Calculated properties

Crystal & Space group & Case & Method & Remark & Top optical phonon [cm⁻¹] & experiment \\
\hline
AsOBr & P4/nmm, tetragonal & - & rev-vdW-DF2 & without LO-TO splitting & 484 & - \\
wurtzite ZnSe & - & - & GGA-PBEsol & without LO-TO splitting & 214 & ZnSe (zinc blende, F-43m): highest zone-centre phonon = 205 cm⁻¹ (powder, 300 K, Raman scattering) \\
MgSe & P42/mnm, tetragonal & - & LDA & without LO-TO splitting & 317 & - \\
ZrO2 & R-3m, rhombohedral & - & rVV10 & without LO-TO splitting & 565 & ZrO2 (monoclinic, P21/c): highest zone-centre phonon = 757 cm⁻¹ (highest Raman-active mode, Raman spectroscopy) \\
ordered Sn0.5Si0.5HfO4 & Immm, orthorhombic & - & r²SCAN & without LO-TO splitting & 835 & - \\
Ta5TiC3 & R3, rhombohedral & - & GGA-PBEsol & without LO-TO splitting & 694 & - \\
beta-W & - & +1.5% biaxial strain parallel to (001), zero out-of-plane strain & PET-OMat-S (machine-learned potential) & without LO-TO splitting & 224 & - \\
PtRu2 & P-6m2, hexagonal & - & HSE & without LO-TO splitting & 287 & - \\
BAl3P3As & Pm, monoclinic & - & MACE-MPA-0 (machine-learned potential) & without LO-TO splitting & 431 & - \\
Ca3NSb & P63/mmc & - & HSE & without LO-TO splitting & 614 & - \\
Al2Ni2ScLa & P-3m1, trigonal & - & GGA-PBEsol & without LO-TO splitting & 334 & - \\
Ni8Pd & I4/mmm, tetragonal & - & PET-OMat-S (machine-learned potential) & without LO-TO splitting & 269 & - \\
InZrSc2 & P4/mmm, tetragonal & -2% (001) biaxial strain & LDA & without LO-TO splitting & 211 & - \\
Cd3SSeTe & Imm2, orthorhombic & - & r²SCAN & without LO-TO splitting & 243 & - \\
MoP2 & C2/m, monoclinic & - & HSE & without LO-TO splitting & 511 & - \\
SnGa2ZnAs4 & I-42m, tetragonal & - & r²SCAN & without LO-TO splitting & 252 & - \\
PtPdIr8 & P4/m, tetragonal & - & GGA-PBEsol & without LO-TO splitting & 212 & - \\
In3P2 & R-3m, rhombohedral & using the In3As2 cell parameters & r²SCAN & without LO-TO splitting & 202 & - \\
Cd5OTe4 & I-4m2, tetragonal & - & GGA-PBEsol & without LO-TO splitting & 282 & - \\
LiNbO3-type ZnGeO3 & - & [11-20] axis strained uniaxially by -2% & r²SCAN & without LO-TO splitting & 763 & - \\
ordered Ga0.4Al0.6P0.2Sb0.8 & R3m, rhombohedral & - & GGA-PBEsol & without LO-TO splitting & 411 & - \\
Al4BSb5 & R3m & - & PET-MAD-S 1.6 (machine-learned potential) & without LO-TO splitting & 527 & - \\
Au2CaF8 & C2/m, monoclinic & - & rVV10 & without LO-TO splitting & 564 & - \\
Ba3Sb2O8 & R-3m, rhombohedral & -2.4% (0001) biaxial strain & r²SCAN & without LO-TO splitting & 774 & - \\
Sc2Ba2P2C & I4/mmm, tetragonal & - & SevenNet-l3i5 (machine-learned potential) & doubtful: it relaxed to a cell whose proportions differ from the given one's by over 8%; without LO-TO splitting & 529 & - \\
CsLi2I3 & P-4m2, tetragonal & pressurized to 4 GPa & r²SCAN & without LO-TO splitting & 394 & - \\
CrSi2 & Fddd, orthorhombic & - & r²SCAN & without LO-TO splitting & 512 & CrSi2 (P6222): highest zone-centre phonon = 456 cm⁻¹ (the highest Raman-active mode, at 295 K, by Raman spectroscopy, on a single crystal) \\
LiTaSe3 & R3c & - & r²SCAN & without LO-TO splitting & 297 & - \\
GaZn2Y3 & P-3m1, trigonal & - & PET-OMat-S (machine-learned potential) & without LO-TO splitting & 164 & - \\
ScSr2O3H & I4mm, tetragonal & - & GGA-PBEsol & without LO-TO splitting & 1040 & - \\
AlRhPd2 & P4/mmm, tetragonal & - & optB86b-vdW & without LO-TO splitting & 251 & - \\
Co2LiP2 & I4/mmm, tetragonal & - & SevenNet-l3i5 (machine-learned potential) & without LO-TO splitting & 488 & - \\